Calculated properties

compound & space group & system & theory & remark & result & observed \\
\hline
Sc2Mn2O7 & Fd-3m & Bi substituting for Mn, 1 in 8 & PBEsol+U & - & net spin magnetization integrated over the cell 21.92 μB; highest spin magnetic moment among all atomic sites 2.999 μB & - \\
Ag2FeSnSe4 & Pmn21 & V substituting for Sn, 1 in 4 & r2SCAN & - & cell length a 8.148 Å; unit-cell edge length b 7.318 Å; c 6.936 Å; average bond length at the dopant site (4 nearest neighbors) 2.379 Å; per-atom volume change ΔV/V0 -1.754 % & - \\
In2TiF6 & C2/m & - & PBEsol & - & volume 17.4 A^3/atom & - \\
ZrPt2S2Se4 & Cm & sheet, 4 layers & r2SCAN+D3(BJ) & doubtful & electron affinity (EA) 5.00 eV & - \\
monoclinic TaNO & C2/m & Ge_Ta center (next to 3 N and 3 O), 1 of 12 replaced & LDA & doubtful: it includes the strain energy of another functional's geometry & substitution energy 6.46 eV & - \\
BaMnAs2O8 & C2/m & (110) surface, 8.9 Å film & r2SCAN & not the ground state & electron affinity (EA) 4.80 eV & - \\
Sc4ZrAg3 & P4/mmm & neutral Zr vacancy, 32-atom cell & HSEsol & - & near-Fermi-level density of states (DOS, window half-width ≈ 0.4 eV) 0.791 states/eV per atom & - \\
tetragonal LiSrSb & P4/nmm & - & r2SCAN & - & volume 27.9 A^3/atom & LiSrSb (Pnma): volume = 27.29 Å³/atom (diffraction) \\
tetragonal Hf5Mn4Fe & P4/mmm & (110) surface plane, film 8.8 angstroms in thickness & r2SCAN & - & near-Fermi-level density of states (DOS, window half-width ≈ 0.2 eV) 0.897 states/eV per atom; spin polarization near EF -34.93 %; highest spin magnetic moment among all atomic sites 3.644 μB & - \\
cubic indium monoarsenide & F-43m & Mo_In center, 1 of 16 replaced & vdW-DF3-opt1 & doubtful: it includes the strain energy of another functional's geometry & substitution energy 2.33 eV & - \\
monoclinic pentamagnesium digallide (Mg5Ga2) & C2/c & Zn_Ga center, 1 of 8 replaced & PBEsol & - & substitution energy 0.35 eV & - \\
monoclinic Pb2Cd6S3Se5 & Cm & Te_S center (site 2 of 3), 1 of 6 replaced & PBEsol & - & computed HOMO-LUMO gap 0.135 eV & - \\
trilayer nickelate La-438 & - & - & PBEsol & doubtful: two programs disagree under PBEsol & near-Fermi-level density of states (DOS, window half-width ≈ 0.4 eV) 0.305 states/eV per atom & - \\
InGaAl2P4 & I-42m & (100) surface, 8.4 Å film & optB88-vdW & - & electron affinity (EA) 4.50 eV & - \\
tetragonal RhGa4Al & I4/mcm & Fe_Al center, doped with 25% iron & PBEsol+SOC & - & near-Fermi-level density of states (DOS, window half-width ≈ 0.4 eV) 0.423 states/eV per atom; net spin magnetization integrated over the cell 2.367 μB; highest spin magnetic moment among all atomic sites 2.469 μB; maximum absolute local orbital moment 0.090 μB & - \\
trigonal Ti6In2O & P-3m1 & (10-10) surface plane, film 15.2 angstroms in thickness & HSE06 & - & electron work function 4.14 eV & - \\